Computed values

Formula; Symmetry; System; Method; Remark; Result; experimental value
monoclinic Ru2GeSi; No. 11; -; r2SCAN; doubtful: it includes the strain energy of another functional's geometry; ΔE_f -0.4 eV atom⁻¹; -
rhombohedral HfW4C5; No. 166; -; r2SCAN; doubtful: it includes the strain energy of another functional's geometry; ΔE_f -0.1 eV atom⁻¹; -
PbZrTe3; P63/mmc; -; PBE; -; volume 33 Å^3/atom; -
SnSc2Se4; -; ultrathin sheet; HSE06; -; calculated energy gap 0.8 eV; -
L12 AuCu3; No. 221; -; LAK; -; "near-Fermi-level density of states (DOS, window half-width ≈ 0.2 eV) 0.276 states/eV per atom; mean magnitude of the group velocity on the Fermi surface 9.051 10⁵ m/s"; -
Zn4Ga2O7; P63/mmc; -; r2SCAN; -; calculated smallest valence-to-conduction band gap at the same k-point 1.478 eV; -
monoclinic TaSbO5; No. 6; (100) biaxial strain, ε = -0.8%; HSE06@PBE; -; calculated smallest valence-to-conduction band gap at the same k-point 4.217 eV; -
monoclinic Sc2Sb2S3Te3; No. 8; -; PET-OMat-S+D3(BJ) (machine-learned potential); -; lowest Γ-point phonon frequency excluding acoustic modes (imaginary reported as negative) 44.40 1/cm; -
monoclinic MgZnCl4; No. 12; (100) biaxial strain, ε = +0.8%; PBE+D3(BJ); -; lowest Γ-point phonon frequency excluding acoustic modes (imaginary reported as negative) 88.51 1/cm; -
CeLaTe6; -; ultrathin sheet; HSE06; doubtful; maximum local spin moment 0.989 μ_B; -
hexagonal In2SeS; No. 187; ε_biax = +1.6% in the (0001) plane, all other strains zero; PBE+D3(BJ); -; "directional harmonic mean hole mass ⟨1/m_h*⟩⁻¹ 0.124 m_e; strain energy E_s 3.110 meV per atom; avg. in-plane stress (+ = tension) 1.381 GPa"; -
cubic Hf4Co7Ge6; No. 229; -; MACE-MPA-0 (machine-learned potential); -; ΔE_f -0.6 eV atom⁻¹; -
monoclinic Mg3N2O8; No. 14; -2% uniaxial strain parallel to [001]; PET-OMAD-S (machine-learned potential); -; "strain energy E_s 1.381 meV per atom; uniaxial tensile stress (negative in compression) -2.099 GPa"; -
Hg2O; Pn-3m; at 2 GPa; r2SCAN; doubtful; near-Fermi-level density of states (DOS, window half-width ≈ 0.2 eV) 0.224 states/eV per atom; -
trigonal YInAlN3; No. 164; P-3m1-ordered, unlike-pair fraction 33%; PBE0; -; calculated energy gap 3.1 eV; -
MoSSe; -; sheet; WC; doubtful; IP 6.0 eV; -
CuAlSe2; R-3m; -; PET-OMat-S (machine-learned potential); -; volume 23 Å^3/atom; CuAlSe2 (I-42d): volume 21.54 Å³/atom (diffraction)
cubic perovskite BaTiO3; -; -; TPSS; -; CBM effective mass 0.59 m_e; BaTiO3 (P4mm): electron mass 6.5 m_e
tetragonal LaNi2B2C; No. 139; -; WC; -; near-Fermi-level density of states (DOS, window half-width ≈ 0.2 eV) 0.389 states/eV per atom; -
tetragonal Pb2ZrRuO6; No. 123; -; HSE06; -; maximum local spin moment 1.188 μ_B; -
rhombohedral KBiO2; No. 166; -; PBEsol; -; volume 17 Å^3/atom; KBiO2 (C2/c): volume 18.92 Å³/atom (diffraction)
monoclinic Eu2AlSi; No. 15; -; PBE+U; -; magnetization M 3.5 μ_B/atom; -
monoclinic TiSi2O6; No. 5; (001) biaxial strain, ε = +0.75%; RPBE; -; "directional harmonic mean hole mass ⟨1/m_h*⟩⁻¹ 3.040 m_e; strain energy E_s 0.344 meV per atom; avg. in-plane stress (+ = tension) 0.498 GPa"; -
Bi2Te3-type In2Te3; R-3m; -; PBE; -; near-Fermi-level density of states (DOS, window half-width ≈ 0.2 eV) 0.286 states/eV per atom; -
Au; -; under an applied pressure of 8 GPa; PBEsol; -; "lattice parameter a 4.025 Å; mass per unit volume 20.06 g/cc; mean nearest-neighbour (NN) spacing 2.846 Å; shortest Au–neighbor distance in the first coordination shell 2.846 Å; distance from gold to the furthest atom in its first coordination sphere 2.846 Å; volumetric strain -4.000 %"; "Au (Fm-3m) at ambient pressure: density 19.3 g/cm³ (pure); Au (fcc, Fm-3m) at ambient pressure: a = 4.078 Å (298 K)"
rhombohedral CdZnTe2; No. 160; -; Stillinger-Weber (force field); -; volume 31 Å^3/atom; -
tetragonal BaAl2ZrO6; No. 123; -; MACE-MPA-0 (machine-learned potential); without LO-TO splitting; highest optical phonon frequency at Γ 831 1/cm; -
Al3P2As; P3m1; +1% uniaxial strain along [0001]; PBE; -; ε(0) 11; -
monoclinic TiSn2O6; No. 5; -; PBEsol; doubtful; CBM effective mass 0.78 m_e; -
hexagonal Pt5B4; No. 194; -; PET-OMat-S (machine-learned potential); -; volume 12 Å^3/atom; -
monoclinic NiAl; No. 12; (010) biaxial strain, ε = -1%; PBEsol; -; volume 12 Å^3/atom; unstrained NiAl (Pm-3m): volume 11.96 Å³/atom (diffraction)
orthorhombic Ag5BiS4; No. 36; -; MACE-MPA-0 (machine-learned potential); -; volume 23 Å^3/atom; -